Computed values

* AlIn2As2Sb (#44), +1.2% uniaxial strain parallel to [001]: r²SCAN calculated smallest direct gap 0.340 eV
* TiSiO4 (F-43m): GGA-PBEsol calculated smallest direct gap 4.326 eV
* SnPb2I6 (#156), (0001) biaxial strain, ε = +4.5%: PBE0@PBE calculated smallest direct gap 3.311 eV
* SnZrPb2O6 (#123), with the lattice vectors of Ba2ZrSnO6: HSE06@PBE calculated smallest direct gap 3.538 eV
* ordered Hf0.75Zr0.25O2 (#115): TPSS calculated smallest direct gap 4.493 eV
* wurtzite magnesium telluride: HSE calculated smallest direct gap 3.278 eV [lab value: band gap = 3.49 eV (β, wurtzite, direct)]
* monoclinic aluminum niobate, shear strain of +1.8% between the [001] and [010] directions: HSE06@PBE calculated smallest direct gap 5.936 eV
* gallium phosphide (GaP) (#186), under 10 GPa: PBE0@PBE calculated smallest direct gap 3.195 eV [lab value: GaP (P63mc): band gap = 2.19 eV (nanostructure, film, 10 K, photoluminescence excitation)]
* Al3GaSb4 (P-43m), +1% biaxial strain in the (001) plane: HSE06@PBE calculated smallest direct gap 1.185 eV
* open-framework Si (Si24) (Cmcm): SCC-DFTB (tight binding) calculated smallest direct gap 1.542 eV [lab value: smallest direct gap = 1.39 eV (powder, optical absorption edge)]
* 1T-hafnium diselenide, +1.6% uniaxial strain parallel to [11-20]: PBE+D3(BJ) calculated smallest direct gap 1.266 eV [lab value: unstrained HfSe2 (1T, P-3m1): smallest direct gap = 2.02 eV (reflectivity)]
* potassium lutetium tetrafluoride (KLuF4) (#166): GGA-PBEsol (remark: doubtful) calculated smallest direct gap 7.229 eV
* Ta2NaKO6 (#123), (110) biaxial strain, ε = +2.4%: PBE0@PBE calculated smallest direct gap 4.697 eV
* Lu2Ge2O5 (P-3m1): PBE0@PBE calculated smallest direct gap 2.555 eV
* wurtzite silicon carbide: GW (G0W0 from LDA) calculated smallest direct gap 5.019 eV [lab value: SiC (3C, F-43m): smallest direct gap = 6.0 eV (298 K)]
* KScSn2O6 (P4/mmm), on the lattice of KYSn2O6: PW91 calculated smallest direct gap 2.089 eV
* AlSrLi3Te4 (#215): r²SCAN calculated smallest direct gap 1.939 eV
* ordered Ge0.9Si0.1 (#160): GGA-PBEsol (remark: doubtful: the gap is so narrow that the bands may be crossed or inverted) calculated smallest direct gap 0.131 eV
* rubidium telluride (Rb2Te) (#194): GW (G0W0 from LDA) calculated smallest direct gap 2.753 eV
* Mg2KRbF6 (#123): GGA-PBE calculated smallest direct gap 7.590 eV
* Ge3N4 (P31c), -2.25% uniaxial strain along [1-100]: GGA-PBE calculated smallest direct gap 2.547 eV
* beta-silver aluminate, (010) biaxial strain, ε = +1.2%: GGA-PBEsol calculated smallest direct gap 0.907 eV
* ZrAl2MgO6 (#123): HSE06@PBE calculated smallest direct gap 4.694 eV
* CuAu-ordered In0.5Ga0.5P (#115): LDA calculated smallest direct gap 0.976 eV [lab value: In0.5Ga0.5P (alloy, F-43m): band gap = 1.9 eV (295 K)]
* BiSbS3, 2D sheet: GGA-PBEsol calculated smallest direct gap 1.307 eV
* ordered In0.5Ga0.5N (#8), +1% uniaxial strain parallel to [001]: HSE06@PBE calculated smallest direct gap 1.459 eV [lab value: In0.5Ga0.5N (alloy, wurtzite, P63mc): band gap = 1.75 eV (film, 295 K, optical absorption)]
* ordered Mg0.75Cd0.25Te (#215), shear strain of +2.25% between the [001] and [110] directions: HSE06@PBE calculated smallest direct gap 2.436 eV [lab value: Mg0.75Cd0.25Te (alloy, F-43m): band gap = 2.8 eV (film)]
* corundum-type In2O3 (R-3c): HSE calculated smallest direct gap 2.764 eV [lab value: In2O3 (cubic bixbyite, Ia-3): band gap = 2.7 eV (single crystal, photoemission)]
* NbTaO5 (#11): GLLB-SC calculated smallest direct gap 4.274 eV
* ordered ZnS0.6Se0.4 (#8), +3% uniaxial strain parallel to [001]: mBJ calculated smallest direct gap 3.028 eV
* SbB2N3 (#63), under 4 GPa: GLLB-SC calculated smallest direct gap 1.272 eV
* high tridymite (silica): HSE06@PBE calculated smallest direct gap 7.207 eV [lab value: SiO2 (P42/mnm): optical gap = 8.75 eV (single crystal, 290 K, optical absorption threshold)]